Crystal & Space group & Case & measured & Method & Remark & Result \\
\hline
Bi$_8$Al$_2$CrSi$_9$O$_{36}$ & Pm, no. 6 & - & - & r²SCAN & - & energy above the convex hull of competing phases 47 meV/atom; cohesive energy E$_c$ 5.44 eV per atom \\
K$_2$Sr$_4$Ti$_5$O$_{14}$Cl$_2$ & Fmm2, no. 42 & - & - & HSE & - & calculated minimum direct band gap 3.98 eV \\
K$_2$AgVSe$_4$ & Fddd, no. 70 & - & - & HSE & - & calculated minimum direct band gap 2.00 eV; calculated band gap in the presence of spin-orbit coupling 1.91 eV \\
barium cobalt tantalate & P-3m1, no. 164 & - & saturation moment per atom = 0.1033 μB (hexagonal (trigonal) triple perovskite, powder, 2.1 K, magnetisation isotherm) & r²SCAN & the magnetic order is undecided & net magnetic moment μ 0.00 μB per atom \\
magnesia & R-3m, no. 166 & - & MgO (phase not stated): band gap = 7.8 eV (bulk value, approximate) & r²SCAN & - & calculated band-gap energy 5.38 eV \\
(010) Ag$_2$CdSnSe$_2$S$_2$ surface & Pc, no. 7 & - & - & the study of adsorption in HSE06 (starting from r²SCAN+rVV10's structures) & - & energy of oxygen adsorption with the Heyd–Scuseria–Ernzerhof (HSE06) functional 2.53 eV; energy of sulfur adsorption with the Heyd–Scuseria–Ernzerhof (HSE06) functional 1.02 eV; HSE06 adsorption energy difference ΔE_O* − ΔE_S* 1.51 eV \\
(0001) Ti$_2$CdN surface & P-3m1, no. 164 & sites: 2 & - & the study of adsorption in the RPA (on RPBE's orbitals and structures) & - & RPA energy of CO bound to a single surface atom minus that at its lowest-energy other site 0.15 eV \\
Na$_2$SrTeI$_2$ & P4/nmm, no. 129 & - & - & r²SCAN+rVV10 & - & formation energy per atom -1.65 eV per atom \\
(001) BaScIr surface & P4/nmm, no. 129 & - & - & r²SCAN & - & specific surface energy 0.17 J m⁻² \\
(001) MgHg$_2$Cd$_2$Se$_5$ surface & I-4m2, no. 119 & - & - & r²SCAN+rVV10 & - & specific surface energy 0.25 J m⁻² \\
HZO & Cmmm, no. 65 & - & - & r²SCAN & - & weighted surface energy of the Wulff shape 1.39 J m⁻²; area fraction of the dominant facet family in the Wulff shape 35 %; Wulff shape flatness 1.01; elongation ratio of the Wulff shape 1.27; Wulff crystal sphericity 0.92; formation energy of a 5 nm nanoparticle -3.576 eV per atom \\
Sr$_7$Pt$_8$GaOF$_{47}$ & P1, no. 1 & - & - & r²SCAN0 & - & calculated band-gap energy 4.56 eV \\
Tl(SO$_4$)F & C2/c, no. 15 & - & - & r²SCAN+rVV10 & - & density ρ 5.43 g/cm³; energy above the convex hull of competing phases 3 meV/atom; cohesive energy E$_c$ 3.95 eV per atom \\
Ba$_5$Pt$_2$Ga$_2$O$_5$ & P4/mmm, no. 123 & - & - & r²SCAN & - & formation energy per atom -2.14 eV per atom \\
zinc silicate & R-3, no. 148 & Co$_{\mathrm{Zn}}$ & - & the study of a defect in HSE06 (in r²SCAN's lattice) & - & donor level below the CBM (HSE06) 3.53 eV; ionisation energy of the defect's deepest level with respect to the nearer band edge (HSE06) 1.30 eV \\
rubidium lead fluoride & Pnma, no. 62 & - & - & HSE & - & mean atomic volume 21.2 Å3/atom \\